DFT results

## CrF2 (R-3)
r2SCAN+U+rVV10 results
cell volume per atom: 14.2 A^3/atom
experimental value: CrF2 (P21/c): volume 12.96 Å³/atom (diffraction)

## Li2Be2O3 (I213)
HSE06 results
cell volume per atom: 9.2 A^3/atom

## Ba2FeOsO6 (C2/m)
r2SCAN+U results
cell volume per atom: 14.8 A^3/atom

## LiMg2Ag (Fm-3m)
PBE results
cell volume per atom: 18.7 A^3/atom

## LiMn4GaSe6 (#173)
HSE06 results
cell volume per atom: 25.2 A^3/atom

## CaPt2In (#51)
r2SCAN results
cell volume per atom: 21.1 A^3/atom

## KAuTe2 (Pmmm)
HSEsol results
cell volume per atom: 36.0 A^3/atom

## GeVO4 (#47)
r2SCAN+U results
cell volume per atom: 9.6 A^3/atom

## HBO (#109)
r2SCAN results
cell volume per atom: 7.4 A^3/atom

## RbGaBr4 (I41/a)
r2SCAN+rVV10 results
cell volume per atom: 34.8 A^3/atom

## MgMn2Cl6 (#136)
r2SCAN+U results
cell volume per atom: 22.6 A^3/atom

## Fr2AgBi (#63)
r2SCAN+rVV10 results
cell volume per atom: 44.4 A^3/atom